DFT results

According to GGA-PBEsol, WSi2C3 (P3m1) has a resistivity times mean free path, ρλ (along c) of 51.13 10⁻¹⁶ Ω m².
At the r²SCAN level, Mo2Si3C5 (R3m) (+1% biaxial strain in the (0001) plane) shows a density of states within about 0.2 eV of the Fermi level of 0.354 states/eV per atom, an energy relative to the unstrained cell of 3.176 meV/atom and a mean in-plane stress, positive in tension of 4.413 GPa.
According to HSE06, InAl2 (R-3m) has a volume of 23 Å³/atom.
At the GGA-PBEsol level, rhombohedral LaGaF₆ (R3̄, #148) shows a mean distance to the nearest neighbour of 1.950 Å and a mean distance from the Ga site to its 6 nearest neighbours of 1.898 Å.
According to GGA-PBEsol, MnRuPdAl (F-43m) (remark: not the ground state) has a formation energy of -0.4 eV/atom.
At the r²SCAN+D3(BJ) level, rhombohedral Pt₃STe₄Se (R3, #146) shows a volume of 23 Å³/atom.
At the r²SCAN level, Zr3Zn (Pm-3n) shows a resistivity at 300 K of 45 μΩ cm.
At the PET-OMAD-S (machine-learned potential) level, Zr4Mo (C2/m) shows a lowest optical phonon at the zone centre (negative if imaginary) of 76.02 cm⁻¹.
At the PET-OMAD-S (machine-learned potential) level, Cd2Be3S3Se2 (Imm2) (remark: without LO-TO splitting) shows a highest zone-center phonon of 570 cm-1.
According to r²SCAN, CsRbMg2P2 (P4mm) has a formation energy of -0.8 eV/atom.
At the SG4 level, tetragonal Al₄NP₃ (P4̄m2, #115) shows a volume of 17 Å³/atom.
According to r²SCAN, tetragonal La₂CdO₂ (I4/mmm, #139) has a theoretical band gap of 0.0 eV.
According to GGA-PBEsol, trigonal RaSrPd₂O₆ (P3m1, #156) has a theoretical band gap of 1.5 eV.
At the r²SCAN level, orthorhombic Sc₃InN₄ (Cmmm, #65) (+1.5% (001) biaxial strain) shows a lattice constant a of 6.500 Å, a lattice constant b of 9.269 Å, a lattice constant c of 3.201 Å, a density of 5.264 g/cm³, a mean distance to the nearest neighbour of 2.267 Å and a shortest distance from N to its first shell of neighbours of 2.249 Å.
At the optB88-vdW level, trigonal Zn₇Rh₂ (P3̄1m, #162) shows a volume of 14 Å³/atom.
According to optB88-vdW, LaPdPt4 (Cmmm) has a density of states within about 0.2 eV of the Fermi level of 0.754 states/eV per atom.
According to GGA-PBEsol, tetragonal Li₂MgZnAs₂ (P4̄m2, #115) (remark: without LO-TO splitting) has a highest zone-center phonon of 347 cm-1.
According to GGA-PBEsol, monoclinic ZnN₆ (C2, #5) (ε_[100] = +2%, uniaxial) has a static dielectric constant of 5.
At the HISS level, tetragonal MgCdGe₂P₄ (I4̄, #82) shows a theoretical band gap of 2.4 eV.
At the LDA level, 4H hexagonal Ag (-2% (0001) biaxial strain) shows a volume of 16 Å³/atom. Measurements on unstrained Ag (P63/mmc) find a volume of 18.04 Å³/atom (diffraction).
According to LDA, HfW4VN6 (P3m1) (on the lattice of HfTi4VN6) has a density of states within about 0.4 eV of the Fermi level of 0.518 states/eV per atom.
According to r²SCAN+rVV10+SOC, Cd3ZnSe4 (I-42m) has a formation energy of -0.7 eV/atom.
According to HSE06, monoclinic Y₂Ni₂CSi₂ (C2/m, #12) (under 1.5 GPa) has a lowest optical phonon at the zone centre (negative if imaginary) of 126.2 cm⁻¹.
At the r²SCAN level, Ba3P2O8 (R-3m) (+6.75% shear strain between [1-100] and [11-20]) shows a static dielectric constant of 13.